Simulation summary

According to HSE06@PBE, quartz (O2Si) (P3_221) (+1% uniaxial strain along [11-20]) has a calculated minimum direct band gap of 7.944 eV. As measured, unstrained O2Si (P42/mnm) has an optical gap of 8.75 eV (single crystal, 290 K, optical absorption threshold).
At the revPBE level, GeNa2Zn (Cmcm) (+3.6% shear strain between [010] and [100]) (remark: doubtful) shows an electronic DOS in a window of about ±0.2 eV centered on the Fermi energy of 0.083 states/eV per atom.
At the PW91 level, Fe6Ga4Li (R-3m) (-4.5% biaxial strain in the (0001) plane) shows a magnetic moment of 0.99 μB/atom.
According to PBEsol+U, O4SiSn (Cmmm) has a volume of 10.1 Å^3/atom.
According to PBE+D3(BJ), an isolated sheet of InTe has a calculated energy band gap of 1.57 eV.
At the PBEsol level, Al2La3O9Ti (Cmmm) shows a volume of 11.2 Å^3/atom.
According to RPBE, otavite (CCdO3) (+4.5% biaxial strain in the (0001) plane, other dimensions held) has a hole conductivity effective mass (directional harmonic mean) of 2.323 mₑ, a total energy per atom referenced to zero strain of 30.08 meV per atom and an average in-plane stress (σxx + σyy)/2 (tensile > 0) of 7.652 GPa.
According to r2SCAN, CsO6Te2 (Fd-3m) has a ΔHf of -1.28 eV/atom.